Simulation summary

WAlO4 (tungsten aluminum oxide) (space group C2/m) by PBEsol => computed largest E_g near the Fermi energy 1.075 eV, computed HOMO-LUMO gap 1.075 eV
stannite Cu2ZnSnS4 by TASK => computed largest E_g near the Fermi energy 0.725 eV, computed HOMO-LUMO gap 0.725 eV
CdO (space group R3m), F substituting for O (site 1 of 3), 1 in 12 by HSE06 => computed largest E_g near the Fermi energy 0.773 eV, computed HOMO-LUMO gap 0.000 eV; vs lab value: undoped CdO (Fm-3m): optical gap = 2.5 eV (direct)
Pb2AlTaO6 (lead aluminum tantalum oxide) (space group Fm-3m), neutral O self-interstitial, 30-atom simulation cell by CAM-B3LYP => computed largest E_g near the Fermi energy 6.788 eV, computed HOMO-LUMO gap 6.788 eV
YSeO3F (space group P21/c) by HSE12 => computed largest E_g near the Fermi energy 6.375 eV, computed HOMO-LUMO gap 6.375 eV
K2AgCuTe2 (potassium silver copper telluride) (space group P-6m2), Sr incorporated on the K sublattice, substituted fraction x = 1/8 by HSE06 => computed largest E_g near the Fermi energy 1.179 eV, computed HOMO-LUMO gap 0.000 eV
MgB4 (magnesium boride) (space group Pnma) by mBJ => computed largest E_g near the Fermi energy 0.505 eV, computed HOMO-LUMO gap 0.505 eV
Al7 As1 Ga1 N7 (space group Pm) by HSE06 (remark: doubtful) => computed largest E_g near the Fermi energy 0.649 eV
Ba2 Se4 Si1 (space group Ama2), neutral Si vacancy, 28-atom simulation cell by GAM => computed largest E_g near the Fermi energy 1.577 eV, computed HOMO-LUMO gap 1.577 eV
ZnAg5Nb2S8 (zinc silver niobium sulfide) (space group P1), two solute atoms near each other by HISS (remark: doubtful: the cells may be in different spin or electronic states, so their differences needn't come from the stated change) => computed largest E_g near the Fermi energy 1.095 eV, computed HOMO-LUMO gap 0.869 eV, largest single-site spin moment (m_max) 0.625 μB
bixbyite Gd2O3, Er incorporated on the Gd sublattice (site 2 of 2), substituted fraction x = 1/16 by r2SCAN0 (remark: doubtful) => computed largest E_g near the Fermi energy 6.060 eV; vs lab value: undoped Gd2O3 (bixbyite, Ia-3): band gap = 5.3 eV
orthorhombic LaInO3 (space group Pnma), Se substituting for O (4-fold site), 1 in 24 by HISS => computed largest E_g near the Fermi energy 4.423 eV, computed HOMO-LUMO gap 4.423 eV
CdZnSe2 (cadmium zinc selenide) (space group C2), Cl incorporated on the Se sublattice (next to 1 Cd and 3 Zn), substituted fraction x = 1/18 by HSE06 => computed largest E_g near the Fermi energy 1.648 eV, computed HOMO-LUMO gap 0.000 eV; vs lab value: undoped CdZnSe2 (alloy, F-43m): band gap = 2.1 eV (experimental value quoted from Adachi's 2009 compilation)
CaV2O5 (calcium vanadium oxide) (space group Pmmn), La incorporated on the Ca sublattice, substituted fraction x = 1/4 by r2SCAN50 => computed largest E_g near the Fermi energy 2.855 eV, computed HOMO-LUMO gap 2.806 eV, net μ_spin per cell 1 μB, largest single-site spin moment (m_max) 1.213 μB
CaZrTi2O7 (space group C2) by r2SCAN+D3(BJ)-ATM => computed largest E_g near the Fermi energy 4.239 eV, computed HOMO-LUMO gap 4.239 eV
Bi1 N1 Sr2 Zn1 (space group P2_1/m), Sb incorporated on the Bi sublattice, substituted fraction x = 1/6 by HSE06 => computed largest E_g near the Fermi energy 0.771 eV, computed HOMO-LUMO gap 0.771 eV
CsLi2BiBr6 (cesium lithium bismuth bromide) (space group R-3) by BEEF-vdW => computed largest E_g near the Fermi energy 3.467 eV, computed HOMO-LUMO gap 3.467 eV
B1 Br2 O3 Rb1 Zn2 (space group R32), neutral B vacancy, 36-atom simulation cell by r2SCAN0 => computed largest E_g near the Fermi energy 4.346 eV, computed HOMO-LUMO gap 4.346 eV, net μ_spin per cell 3 μB, largest single-site spin moment (m_max) 0.892 μB; vs lab value: undoped B1 Br2 O3 Rb1 Zn2 (R32): optical gap = 5.79 eV (UV absorption edge)
Cd1 N2 Si1 (space group I-42d), Sb incorporated on the Si sublattice, substituted fraction x = 1/8 by HSE06 => computed largest E_g near the Fermi energy 2.291 eV, computed HOMO-LUMO gap 0.000 eV
thortveitite-type Zn2V2O7, Co incorporated on the vanadium sublattice, 16.7% Co substitution by TM (remark: doubtful) => computed largest E_g near the Fermi energy 0.368 eV
ScF3 (scandium fluoride) (space group R-3c), neutral F self-interstitial, 32-atom simulation cell by HSE06 => computed largest E_g near the Fermi energy 4.855 eV, computed HOMO-LUMO gap 3.503 eV, net μ_spin per cell 1 μB, largest single-site spin moment (m_max) 0.472 μB
stannite-type CuMn2InSe4 by HSE06 => computed largest E_g near the Fermi energy 1.909 eV, computed HOMO-LUMO gap 1.909 eV, largest single-site spin moment (m_max) 4.473 μB
Al2 As5 Ga4 P1 (space group P1), neutral P self-interstitial, 24-atom simulation cell by HSE06 => computed largest E_g near the Fermi energy 0.719 eV, computed HOMO-LUMO gap 0.000 eV
stannite Cu2HgSiTe4 (space group I-42m), Pb substituting for Cu, 1 in 10 by HSE06 => computed largest E_g near the Fermi energy 0.626 eV, computed HOMO-LUMO gap 0.000 eV
kesterite Cu2ZnGeS4 (space group I-4) by RS-DDH => computed largest E_g near the Fermi energy 1.634 eV, computed HOMO-LUMO gap 1.634 eV; vs lab value: band gap = 2.25 eV (single crystal, spectroscopic ellipsometry at room temperature)
Ge1 O4 Si1 (space group I4_1md), neutral Si on the Ge site, 48-atom simulation cell by N12-SX => computed largest E_g near the Fermi energy 5.718 eV, computed HOMO-LUMO gap 5.718 eV
Al2 As3 In6 P5 (space group P1) by HSE06 => computed largest E_g near the Fermi energy 1.452 eV, computed HOMO-LUMO gap 1.452 eV
YSc2AlN4 (space group R-3m), neutral Al vacancy, 32-atom cell by HSE06 => computed largest E_g near the Fermi energy 0.639 eV, computed HOMO-LUMO gap 0.000 eV, net μ_spin per cell 3 μB, largest single-site spin moment (m_max) 0.412 μB
wurtzite BeO (space group P63mc), H substituting for O, 1 in 36 by HISS => computed largest E_g near the Fermi energy 6.241 eV, computed HOMO-LUMO gap 2.741 eV, net μ_spin per cell 1 μB, largest single-site spin moment (m_max) 0.074 μB; vs lab value: undoped BeO (P63mc): band gap = 10.6 eV
YSc2InN4 (space group Cmmm), neutral In-on-Sc antisite, 32-atom cell by DD-RSH-CAM => computed largest E_g near the Fermi energy 2.230 eV, computed HOMO-LUMO gap 2.230 eV
Hg3Zn2Se5 (space group Cm), Cd substituting for Hg (site 2 of 3), 1 in 9 by HISS => computed largest E_g near the Fermi energy 0.914 eV, computed HOMO-LUMO gap 0.914 eV
Al1 F1 O4 Se1 (space group P-1), neutral F vacancy, 28-atom simulation cell by HSE06 (remark: doubtful: the cell, or its vacuum, may be too small for this result) => computed largest E_g near the Fermi energy 1.999 eV, computed HOMO-LUMO gap 1.999 eV, largest single-site spin moment (m_max) 0.313 μB